First-principles data

## CoCuAg8 [#65]
r²SCAN+rVV10 results
remark: not the ground state
magnetic moment: 0.20 μB/atom

## GdPd2In [#71]
r2SCAN results
magnetic moment: 1.83 μB/atom

## Co2Pt8ZnCd [I4/mmm], at 15 GPa
PBEsol+SOC results
magnetic moment: 0.42 μB/atom

## LaMnGe [#129]
PBEsol+SOC results
magnetic moment: 0.61 μB/atom

## NiSiP [#216], on the lattice of NiAlP
WC results
magnetic moment: 0.00 μB/atom

## Fe2CoGe [P4/mmm], -0.5% biaxial strain in the (100) plane
r2SCAN results
magnetic moment: 1.82 μB/atom
experimental value: unstrained Fe2CoGe (F-43m): saturation moment per atom 1.35 μB (polycrystal, 5 K, SQUID magnetometry at 5 T)

## BaReF6 [R-3]
LDA+SOC results
magnetic moment: 0.35 μB/atom

## MgVO2 [C2/m]
MGGAC results
magnetic moment: 0.00 μB/atom

## CrNi5 [#65]
optB88-vdW results
magnetic moment: 0.30 μB/atom

## PdFeOTe [#129], at 3 GPa
r2SCAN results
remark: doubtful: this method may have relaxed the cell to another structure than the given one
magnetic moment: 1.07 μB/atom

## MnTaGaC [#164]
SCAN results
magnetic moment: 0.60 μB/atom

## CoPdAgIn [Pmmm], +3% shear strain between [001] and [010]
AM05+SOC results
magnetic moment: 0.30 μB/atom

## MnRh2Al3 [#123], +1.5% biaxial strain in the (001) plane, other dimensions held
PBEsol results
magnetic moment: 0.28 μB/atom

## MnRh2Sb [Fm-3m], on the lattice of MnCo2Sb
r2SCAN results
magnetic moment: 1.23 μB/atom

## Sr2MnTeO6 [#225]
TASK results
remark: not the ground state
magnetic moment: 0.50 μB/atom

## rhombohedral LaFeO3, at 7.5 GPa
mBEEF results
magnetic moment: 0.92 μB/atom
experimental value: LaFeO3 (orthorhombic perovskite, Pnma) at ambient pressure: saturation moment per atom 0.0088 μB (single crystal, in a saturating field, weak ferromagnetic moment of canted antiferromagnet)

## VCdBr4 [#12]
r²SCAN0 results
magnetic moment: 0.50 μB/atom

## ordered CsVBr2.5Cl0.5 [#38]
r2SCAN results
remark: not the ground state
magnetic moment: 0.60 μB/atom

## V4Fe5CoAl2 [#139]
r2SCAN results
remark: doubtful
magnetic moment: 0.25 μB/atom

## FePdPt2 [#123], +1.5% uniaxial strain along [110], other dimensions held
N12 results
magnetic moment: 1.05 μB/atom

## FeNi4 [Immm]
HSE06 results
magnetic moment: 1.31 μB/atom
experimental value: Fe0.2Ni0.8 (alloy, Fm-3m): saturation moment per atom 1.06 μB (magnetization below 5 K)

## Ni2Co3Pd [#187]
r²SCAN+rVV10 results
magnetic moment: 1.25 μB/atom

## Sr2MnO3 [#71]
optB86b-vdW results
magnetic moment: 0.56 μB/atom

## ilmenite-type MnNiO3 [#148], -3% biaxial strain in the (0001) plane, other dimensions held
optB88-vdW+U results
magnetic moment: 0.20 μB/atom
experimental value: unstrained MnNiO3 (R-3): saturation moment per atom 0.152 μB (0 K)

## AgNi2AlO4 [#121], +2.4% biaxial strain in the (110) plane, other dimensions held
HSE06 results
magnetic moment: 0.50 μB/atom

## Fe5NiGa2 [#139], -1% biaxial strain in the (100) plane
optB86b-vdW results
magnetic moment: 1.47 μB/atom

## WIrTiAl [#216]
OFR2 results
magnetic moment: 0.32 μB/atom

## FeInF6 [#148]
LDA+U results
remark: not the ground state
magnetic moment: 0.62 μB/atom

## Mn2CoZn [P4mm], at 2.5 GPa
HSE12s results
magnetic moment: 2.73 μB/atom

## Ta3Ni [#223], on the lattice of Ta3Pd
LDA results
magnetic moment: 0.00 μB/atom

## ZrNb2ReS8 [#156]
PBEsol+SOC results
magnetic moment: 0.00 μB/atom

## FeAu3 [#59], on the lattice of TaAu3
r2SCAN results
magnetic moment: 0.86 μB/atom
experimental value: unstrained FeAu3 (alloy, Fm-3m): saturation moment per atom 0.725 μB